{"compound": "trigonal GaIn2N3", "space_group": "P3m1", "method": "PET-MAD-S 1.6 (machine-learned potential)", "K0 [GPa]": 149}
{"compound": "orthorhombic O6ReW", "space_group": "Pmma", "method": "rev-vdW-DF2", "cell volume per atom [Å³ per atom]": 12.5}
{"compound": "rhombohedral InN2Sc", "space_group": "R-3m", "system": "+1.6% (0001) biaxial strain", "method": "r2SCAN meta-GGA", "elastic strain energy [meV/atom]": 8.592, "⟨σ∥⟩ (tension positive) [GPa]": 6.962}
{"compound": "monoclinic AlInN2", "space_group": "Cm", "system": "ordered Cm structure with 58% unlike-atom pairs", "method": "PET-OMat-S (machine-learned potential)", "cell volume per atom [Å³ per atom]": 13.1}
{"compound": "hexagonal LaNi2Zn", "space_group": "P6_3/mmc", "method": "DFT (PBE)", "largest on-site spin moment [μB]": 0.000}
{"compound": "hexagonal MoS2Se2W", "space_group": "P-6m2", "system": "-0.5% (0001) biaxial strain", "method": "GW (G0W0 from PBE)", "calculated band gap Eg [eV]": 1.16, "experiment": "MoS2Se2W (alloy, P63/mmc): optical gap = 1.74 eV (nanostructure, UV-Vis absorbance)"}
{"compound": "tetragonal LaNaO6Ti2", "space_group": "I-42m", "system": "+2.4% (100) biaxial strain", "method": "rev-vdW-DF2", "elastic strain energy [meV/atom]": 13.49, "⟨σ∥⟩ (tension positive) [GPa]": 7.544}
{"compound": "thorianite (O2Th)", "system": "-1% (001) biaxial strain", "method": "DFT (PBEsol)", "cell volume per atom [Å³ per atom]": 14.1, "experiment": "unstrained O2Th (Fm-3m): volume = 14.63 Å³/atom (diffraction)"}
{"compound": "orthorhombic MgO2Zn", "space_group": "Pmc2_1", "system": "uniaxially strained by -1.6% along [100]", "method": "HSE06@PBE", "calculated band gap Eg [eV]": 3.87, "experiment": "Mg0.5Zn0.5O (alloy): band gap = 4.5 eV (film, metastable solid solution)"}
{"compound": "orthorhombic GeSiTiZr", "space_group": "Pmmm", "system": "uniaxially strained by +1% along [001]", "method": "PET-MAD-S 1.6 (machine-learned potential)", "cell volume per atom [Å³ per atom]": 17.1}
{"compound": "trigonal GaInSb2", "space_group": "P3m1", "system": "uniaxially strained by -2% along [1-100]", "method": "DFT (PBE)", "elastic strain energy [meV/atom]": 2.472, "σ_uniaxial (tensile > 0) [GPa]": -1.176}
{"compound": "trigonal AlIn2P3", "space_group": "P3m1", "system": "uniaxially strained by -1.6% along [0001]", "method": "GLLB-SC", "calculated band gap Eg [eV]": 2.23}